SevenNet-l3i5 (machine-learned potential) run on Al4Zr3C6 (R-3m) finished: volume = 12.3 Å^3/atom [experiment: Al4Zr3C6 (R3m): volume = 11.97 Å³/atom (diffraction)]
HSE06+D3(BJ) run on 3R-TaSe2, pressurized to 6 GPa finished: volume = 18.9 Å^3/atom [experiment: TaSe2 (P63/mmc) at ambient pressure: volume = 21.58 Å³/atom (diffraction)]
HSE06 run on Nb2Sn3Pb (No. 43) finished: volume = 22.6 Å^3/atom
r²SCAN run on HgCd3Se2Te2 (No. 160) finished: volume = 32.1 Å^3/atom
r²SCAN run on Hf2ZrTiSi4 (Pm) finished: volume = 16.6 Å^3/atom
PBEsol run on Sc5InN6 (P4/mmm), -1% biaxial strain in the (001) plane finished: volume = 11.2 Å^3/atom
r²SCAN run on SrFeCr2O8 (No. 164), uniaxially strained by +1% along [11-20] finished: volume = 14.3 Å^3/atom
SCAN run on pseudocubic Si3P4 (No. 215) finished: volume = 18.6 Å^3/atom
r²SCAN run on TaCrW2C3 (No. 160), pressurized to 3 GPa finished: volume = 10.9 Å^3/atom
GFN1-xTB (tight binding) run on GeC (P63/mmc), -1.2% uniaxial strain along [0001] (remark: doubtful: it relaxed to a cell whose proportions differ from the given one's by over 8%) finished: volume = 19.0 Å^3/atom
PBEsol run on Nb2W7 (No. 164) finished: volume = 16.0 Å^3/atom
PBEsol run on PtSn2 (No. 140) finished: volume = 20.7 Å^3/atom [experiment: PtSn2 (Fm-3m): volume = 22.19 Å³/atom (diffraction)]
SevenNet-0 (machine-learned potential) run on Ta4Ni (No. 87) (remark: doubtful: it relaxed to a cell whose proportions differ from the given one's by over 8%) finished: volume = 16.9 Å^3/atom
r²SCAN run on Mn5Pt4Au (No. 123), nonmagnetic calculation finished: volume = 13.1 Å^3/atom
r²SCAN run on Si2CGe (No. 8), ε_biax = -1.5% in the (001) plane finished: volume = 14.8 Å^3/atom
r²SCAN run on HgZn3STe3 (No. 160), ε_biax = +0.75% in the (0001) plane finished: volume = 28.1 Å^3/atom
HISS run on Y3Co2In3 (No. 189) finished: volume = 21.7 Å^3/atom
r²SCAN+D3(BJ)-ATM run on C3H8ClNO4 (No. 14), pressurized to 1 GPa finished: volume = 8.5 Å^3/atom [experiment: C3H8ClNO4 (P21/c) at ambient pressure: volume = 9.71 Å³/atom (293 K, diffraction)]
PBEsol run on Ag2GaBSe4 (No. 82) finished: volume = 21.5 Å^3/atom
r²SCAN run on PbHg2STe2 (No. 156) finished: volume = 33.8 Å^3/atom
TPSS run on ferroelectric orthorhombic HfO2 finished: volume = 11.1 Å^3/atom [experiment: HfO2 (P21/c): volume = 11.53 Å³/atom (diffraction)]
PBEsol run on K2TaBr6 (No. 225), ε_biax = -0.75% in the (001) plane finished: volume = 30.4 Å^3/atom
EAM (force field) run on FePt2Pd6 (No. 12) finished: volume = 14.3 Å^3/atom
r²SCAN+D3(BJ) run on ZrP2O6H2 (P-3m1), +0.8% biaxial strain in the (0001) plane finished: volume = 12.3 Å^3/atom [experiment: unstrained ZrP2O6H2 (P-3m1): volume = 12.89 Å³/atom (diffraction)]